DFT results

Compound  Symmetry  Case  experimental value  Functional  Remark  Result
Be2Mg5S4Se3  R3m  -  -  PET-MAD-S 1.6+D3(BJ) (machine-learned potential)  -  formation energy -1.4 eV per atom
InB4NP4  R3m  -  -  MS2  -  density of states within about 0.2 eV of the Fermi level 0.130 states/eV per atom
Cr3NiP4  Cm  -  -  PBEsol+DMFT  -  largest lasting moment of a d shell in the paramagnet 0.858 μB; largest instantaneous moment of a d shell 2.081 μB; mass enhancement of the quasiparticles 1.588
MnGa2  P4/mmm  -  -  DFT-PBEsol  -  density of states within about 0.2 eV of the Fermi level 0.466 states/eV per atom; mean Fermi velocity 3.900 10⁵ m/s; spin polarisation near the Fermi level -5.51 %; shear modulus (Hill average) 72.66 GPa; Young's modulus (Hill average) 179.6 GPa; elastic constant C11 244.6 GPa
Sc2FeZn4Ge2  I4/mmm  lattice fixed to that of Sc2FeAl4Ge2  -  hybrid DFT (HSE06)  -  calculated band gap 0.0 eV
Mg2ZnAs2  Ibam  +1.5% [001] uniaxial strain  -  revPBE0  doubtful: the gap is so narrow that the bands may be crossed or inverted  calculated smallest direct gap 0.151 eV
Au2InBi  P4/mmm  uniaxial [100] strain of -2.25%, laterally clamped  -  PET-MAD-S 1.6 (machine-learned potential)  -  energy relative to the unstrained cell 3.754 meV/atom; uniaxial stress, positive in tension -2.151 GPa
YBi  Pm-3m  -  -  DFT-PBEsol  doubtful: the cell is unstable against strain in DFT  elastic constant C11 48.35 GPa; elastic constant C12 67.51 GPa; elastic constant C44 -33.32 GPa
Hf4O5  I4/m  -  -  r²SCAN-L  -  density of states within about 0.2 eV of the Fermi level 0.313 states/eV per atom
SrSnO3  Imma  (100) plane strained biaxially by +2%  unstrained SrSnO3 (orthorhombic perovskite, Pnma): band gap 4.27 eV (indirect)  hybrid DFT (HSE06)  -  calculated band gap 3.1 eV
La2PBr2  P-3m1  -  -  SG4  -  calculated band gap 0.0 eV
SrLi2Ag  Cmcm  -  -  PET-OMat-S (machine-learned potential)  -  bulk modulus 21 GPa
BaIrGeO6  P312  (0001) plane strained biaxially by +2%  -  N12  -  density of states within about 0.2 eV of the Fermi level 0.448 states/eV per atom; spin polarisation near the Fermi level 44.17 %; largest spin moment on one atom 1.225 μB; energy relative to the unstrained cell 8.575 meV/atom; mean in-plane stress, positive in tension 5.020 GPa
Fe2Pd7  P-31m  -  -  MACE-MPA-0 (machine-learned potential)  -  lowest optical phonon at the zone centre (negative if imaginary) 74.92 cm⁻¹
FePdNi6  P4/mmm  -  -  DFT (LDA)  without LO-TO splitting  highest zone-center phonon frequency 296 cm⁻¹
RbKN6  I422  -  -  DFT-PBEsol  -  static dielectric constant 6
GaVS4  Pnc2  -  -  DFT-PBEsol  -  density of states within about 0.4 eV of the Fermi level 0.446 states/eV per atom; shear modulus (Hill average) 40.08 GPa; Young's modulus (Hill average) 104.5 GPa; Poisson's ratio (Hill average) 0.304; longitudinal speed of sound in a polycrystal 5.956 km/s; transverse speed of sound in a polycrystal 3.163 km/s
Pd3Zn  Cmmm  on the lattice of Pd3Au  -  TM  -  density of states within about 0.2 eV of the Fermi level 0.916 states/eV per atom; mean Fermi velocity 3.657 10⁵ m/s
Hf3Mo4N7  C2/m  -  -  vdW-DF2  doubtful: it includes the strain energy of another functional's geometry  formation energy -0.8 eV per atom
TiNiGe half-Heusler  -  +2.4% [111] uniaxial strain  -  DFT (LDA)  -  volume 14 Å³ per atom
Co3Cu2AgSb6  R-3  -  -  PET-OMat-S (machine-learned potential)  without LO-TO splitting  highest zone-center phonon frequency 219 cm⁻¹
Nb2Co  P-3m1  -  -  MGGAC  -  density of states within about 0.2 eV of the Fermi level 0.739 states/eV per atom; spin polarisation near the Fermi level 27.34 %; largest spin moment on one atom 1.593 μB
Au3Zn  Immm  -  -  DFT-PBEsol  -  formation energy -0.1 eV per atom
CoNb2Si2  C2/m  -  -  TM  -  density of states within about 0.2 eV of the Fermi level 0.530 states/eV per atom
C28H16N2  C2/c  -  volume 10.38 Å³/atom (190 K, diffraction)  vdW-DF3-opt2  doubtful: the cell isn't fully relaxed  volume 10 Å³ per atom
In5AlP5As  P3m1  lattice fixed to that of Ga5AlP5As  -  hybrid DFT (HSE06)  -  calculated band gap 1.4 eV
BaSrPb4O6  Amm2  -  -  DFT-PBEsol  -  hole mass (harmonic mean over directions) 0.597 m_e
Mn3Co3Ni2  Immm  (100) plane strained biaxially by +1%  -  DFT-PBEsol  -  net magnetic moment 1.6 μB per atom
In3P2Sb  P31m  -  -  PET-OMAD-S (machine-learned potential)  -  shear modulus (Hill average) 24.30 GPa; Young's modulus (Hill average) 63.43 GPa; elastic constant C11 86.80 GPa; elastic constant C12 41.14 GPa; elastic constant C13 31.80 GPa; elastic constant C33 106.2 GPa
In5GaP5As  P3m1  -  -  PBEsol+D3  -  calculated smallest direct gap 0.209 eV
Sc8Ge4TeSe3  R-3m  -  -  DFT (r2SCAN)  -  shear modulus (Hill average) 48.44 GPa; Young's modulus (Hill average) 120.1 GPa; elastic constant C11 136.3 GPa; elastic constant C12 44.37 GPa; elastic constant C13 49.88 GPa; elastic constant C33 132.5 GPa
WIr8  I4/mmm  -  -  PET-OMat-S (machine-learned potential)  -  lowest optical phonon at the zone centre (negative if imaginary) 100.3 cm⁻¹